DFT (LDA) run on ThSi (P6₃/mmc, hexagonal), +3% uniaxial strain along [0001] finished: average volume per atom = 33 Å^3/atom [experimental value: unstrained ThSi (Pnma): volume = 24.08 Å³/atom (diffraction)]
PET-OMat-S+D3(BJ) (machine-learned potential) run on Cd₂Sb₂Te₅ (P3̄m1, trigonal), +2.25% uniaxial strain along [11-20] finished: average volume per atom = 30 Å^3/atom
DFT-PBE run on SnSe₂, freestanding sheet finished: E_vac − E_VBM = 6.1 eV
MACE-MPA-0 (machine-learned potential) run on Sr₂ZrSnO₆ (I4/m, tetragonal), +1.6% uniaxial strain along [001] finished: average volume per atom = 14 Å^3/atom
PET-OMat-S (machine-learned potential) run on HfZrO4 (P-4m2), -2% biaxial strain in the (001) plane finished: average volume per atom = 11 Å^3/atom
DFT-PBEsol run on K₂SnF₆ (P3̄, trigonal) finished: density = 3.679 g cm⁻³, average nearest-neighbor distance = 2.159 angstrom, lattice constant a = 5.918 angstrom, c = 4.627 angstrom, average nearest-neighbor distance at the 6-coordinate Sn site = 1.990 angstrom
DFT-PBEsol run on Ti4MoN5 (C2/m), -1% biaxial strain in the (001) plane finished: lattice constant a = 9.825 angstrom, b = 2.938 angstrom, c = 7.397 angstrom, density = 6.402 g cm⁻³, average nearest-neighbor distance = 2.070 angstrom, shortest center-to-vertex distance in the Ti coordination polyhedron = 2.053 angstrom
RPBE run on antifluorite Li2Te (Fm-3m), at 0.5 GPa finished: average volume per atom = 24 Å^3/atom [experimental value: Li2Te (Fm-3m) at ambient pressure: volume = 22.93 Å³/atom (diffraction)]